Computed values

Mo2N (Pnnm) by OFR2 (remark: doubtful: it includes the strain energy of another functional's geometry) => formation energy per atom -0.40 eV per atom; vs observed: Mo2N (phase not stated): formation enthalpy -19.5 kcal/mol (298 K)
BaHgS2 (R-3m, No. 166) by RS-DDH => computed min. direct gap 4.717 eV
yavapaiite-type BaGeP2O8 (C2/m) by SevenNet-0 (machine-learned potential) => cell volume per atom 13.7 Å³ per atom; vs observed: volume 12.95 Å³/atom (293 K, diffraction)
Zr3S5Te (P31m, No. 157) by DFT (LDA) => formation energy per atom -1.54 eV per atom
MgAgTe2 (Amm2, No. 38) by DFT-r2SCAN => electrical resistivity at 300 K 46.1 μΩ cm
LaNiAl4Ge2 (R-3m, No. 166) by DFT-HSE06 (remark: without LO-TO splitting) => highest optical phonon frequency at Γ 330 cm⁻¹
CsAgCdSe2 (Cmme, No. 67) by SevenNet-0 (machine-learned potential) => formation energy per atom -0.71 eV per atom
RuAl2 (I4/mmm, No. 139), uniaxial strain ∥ [001]: +2.25% by PET-OMAD-S (machine-learned potential) => cell volume per atom 13.8 Å³ per atom